[LDA] CdPbO3 (Pm-3m): calculated energy gap = 0.00 eV
[AM05] NiCu3 (Cmmm), at 6 gigapascals: calculated energy gap = 0.00 eV; vs experimental value: Cu0.75Ni0.25 (alloy, Fm-3m) at ambient pressure: band gap = 0 eV (metallic, no gap)
[HSE06] HfZrTiSiO8 (P2): calculated energy gap = 4.26 eV
[HSEsol] ordered In0.75Ga0.25As (P-43m): calculated energy gap = 0.16 eV; vs experimental value: In0.75Ga0.25As (alloy, F-43m): band gap = 0.57 eV (12 K, band-to-band photoluminescence peak)
[HSE06@PBE] Na2SeCl3I3 (R3m), at 2 gigapascals: calculated energy gap = 1.33 eV
[PBE] PdNi3Ge4 (Pm), uniaxial strain ∥ [100]: -0.8%: calculated energy gap = 0.00 eV
[PBEsol+D3(BJ)] Rb3Au3Sb2 (R-3m), uniaxial strain ∥ [0001]: -2.25%: calculated energy gap = 0.87 eV
[r2SCAN0+D4] Li2N2S3O3 (C2), uniaxial strain ∥ [100]: -1%: calculated energy gap = 1.98 eV